hP12-WB2 (space group P63/mmc) / r2SCAN+rVV10, corrected for spin-orbit coupling / formation energy -0.3 eV/atom
tetragonal barium peroxide (space group I4/mmm, tetragonal), at the r2SCAN+D4 geometry / DFT-r2SCAN (remark: of the electrons alone, at long wavelengths) / refractive index 1.84 / birefringence 0.0727 [expt.: refractive index 1.85 (at 589 nm, greatest principal value)]
CoCO3 (space group R-3c) / PBE+D3 (remark: D3 may have made this false) / cell volume per atom 9 A^3/atom [expt.: volume 9.37 Å³/atom (diffraction)]
monoclinic CuNb3O8 (space group P2_1/c, monoclinic) / r2SCAN0 / formation energy -2.6 eV/atom
rhombohedral K2Mg(CO3)2 (potassium magnesium carbonate) (space group R-3m, rhombohedral) / revPBE+D3 / cell volume per atom 12 A^3/atom
monoclinic Sn2P2S6 (tin thiohypodiphosphate) (space group Pc, monoclinic) / PBE0 (remark: it relaxed far from the starting structure) / calculated VBM–CBM gap 3.6 eV
monoclinic Rb3Nb2AsSe11 (space group Cc, monoclinic) / revTPSS / formation energy -0.8 eV/atom
cubic UO (uranium monoxide) (space group Fm-3m, cubic) / HSE06+D3 / cell volume per atom 14 A^3/atom [expt.: volume 14.89 Å³/atom (diffraction)]